HfPtS2Se2 in P-3m1, Sb substituting for Se, 1 in 8; r2SCAN+rVV10; calculated gap between filled and empty levels: 0.000 eV
gold chromium gallium sulfide (AuCr4GaS8) in F-43m, neutral Cr monovacancy, 28-site supercell; PBEsol+DMFT (remark: not the ground state); largest lasting moment of a d shell in the paramagnet: 3.098 μB; largest instantaneous moment of a d shell: 3.316 μB
langasite Ba3Fe3O14Si2Ta, neutral Fe monovacancy, 46-site supercell; PBEsol (remark: not the ground state; doubtful); calculated widest gap near the Fermi level: 0.466 eV
yttrium scandium oxide (YScO3) in R-3, (10-11) slab, t_film = 9.1 Å; PBEsol; ionization potential: 4.56 eV
CoF2O6S2 in P-3, neutral F monovacancy, 33-site supercell; HSE06; calculated gap between filled and empty levels: 2.555 eV; net spin moment of the cell: 8 μB; largest spin moment on one atom: 2.704 μB
Y6Sb5Se in C2/m, (010) surface, 6.4 Å film; r2SCAN; density of states within about 0.2 eV of the Fermi level: 0.522 states/eV per atom
magnesium cadmium zinc selenide (MgCd2Zn2Se5) in R3m, (11-20) slab, t_film = 4.1 Å; r2SCAN+D3(BJ)-ATM; surface energy: 0.42 J/m2
hafnium silicide (Hf2Si), (10-10)-oriented film, roughly 12 Å in thickness, outermost Hf sites occupied by Zr; PBEsol; work function: 3.77 eV
zirconium tantalum silicide (ZrTa2Si2) in P4/mbm; HISS; density of states within about 0.4 eV of the Fermi level: 0.203 states/eV per atom
Mo2VSe5Te in Cm, sheet, 2 layers; LDA; calculated band gap: 0.00 eV
vanadium rhodium silicide (V5RhSi2) in P-4m2; r2SCAN; lattice constant a: 4.642 Å; lattice constant c: 4.731 Å
scandium indium aluminum nitride (Sc2In3AlN6) in Pmm2, P on the N site (site 4 of 6), 1 of 12 replaced; SevenNet-0 (machine-learned potential); substitution energy: 2.56 eV
yttrium scandium aluminum nitride (YScAl2N4) in P2/m, Sn on the Sc site, 1 of 4 replaced; MACE-MPA-0 (machine-learned potential); substitution energy: 5.14 eV
ordered Cd0.2Hg0.8Te in I-4; PET-MAD-S 1.6 (machine-learned potential); shear modulus (Hill average): 9.16 GPa; Young's modulus (Hill average): 25.45 GPa; elastic constant C11: 48.23 GPa; elastic constant C12: 31.10 GPa; elastic constant C13: 35.46 GPa; elastic constant C33: 42.99 GPa [expt.: Cd0.2Hg0.8Te (alloy, F-43m): Young's modulus 48.1 GPa (single crystal, (111) face, Bridgman-grown)]
Mn3WO6 in R-3; r2SCAN (remark: not the ground state); largest spin moment on one atom: 4.266 μB [expt.: Mn3WO6 (Ni3TeO6-type, R3): ordered moment 4.2 μB (for Mn, 5 K, neutron powder diffraction)]
zirconium selenide (Zr2Se3) in R-3; PBEsol; density of states within about 0.4 eV of the Fermi level: 0.449 states/eV per atom
hafnium manganese antimonide (Hf5MnSb2) in C2/c, neutral antisite Mn on the Sb sublattice, 32-site supercell; r2SCAN; density of states within about 0.4 eV of the Fermi level: 0.747 states/eV per atom; spin polarisation near the Fermi level: 14.60 %; largest spin moment on one atom: 3.488 μB
(11-20) ordered W0.25Mo0.75Ru surface in P-6m2, t_film = 4.1 Å; r2SCAN+SOC (remark: doubtful: it includes the strain energy of another functional's geometry); surface energy: 2.81 J/m2
BrINp2O2 in Imma; rev-vdW-DF2; formation energy: -2.35 eV/atom
GaIn3SSe3 in Pm, freestanding sheet, layer count 1; r2SCAN+D3(BJ); electron effective mass: 0.20 m_e
Sr2HfPt4Ge3 in C222, Au substituting for Pt (site 1 of 3), 1 in 12; r2SCAN; density of states within about 0.4 eV of the Fermi level: 0.521 states/eV per atom
ordered AlP0.25As0.75 in I-42m, neutral antisite Al on the As sublattice (site 2 of 2), 64-site supercell; HSE06; net spin moment of the cell: 2 μB; largest spin moment on one atom: 0.166 μB
cesium niobium oxide (Cs3NbO8) in I-42m, neutral O monovacancy (site 1 of 2), 24-site supercell; r2SCAN; mean outward shift of the defect site's first shell of neighbours: -0.748 Å; largest shift of a host atom: 0.750 Å
Pt-Au-Cu-Pd compound Pt2AuCuPd4 in I4/mmm; PET-OMAD-S (machine-learned potential); shear modulus (Hill average): 54.19 GPa; Young's modulus (Hill average): 149.6 GPa; elastic constant C11: 278.3 GPa; elastic constant C12: 151.1 GPa; elastic constant C13: 192.5 GPa; elastic constant C33: 251.0 GPa